DFT results

According to MS-PBEl, Zr3MnPd4 intermetallic (No. 123) (on the lattice of Ti3MnPd4) has a mean density of states in a window of roughly ±0.2 eV centred on E_F of 0.520 states/eV per atom.
At the SOGGA level, hexagonal WC (P-6m2) shows a volume of 10 A^3/atom. Experimentally, it has a volume of 10.32 Å³/atom (diffraction).
At the GGA-PBEsol level, MoPt3 intermetallic (No. 166) shows an elastic stiffness constant C13 of 175.6 GPa, an elastic stiffness constant C33 of 489.4 GPa, an elastic stiffness constant C44 of 80.48 GPa, a ν_VRH of 0.355, a longitudinal wave velocity of the polycrystalline aggregate of 4.649 km/s and a polycrystalline transverse sound velocity of 2.204 km/s.
At the GGA-PBEsol level, the scandium zinc aluminum oxide ScZn3AlO6 (No. 160) shows a volume of 11 A^3/atom.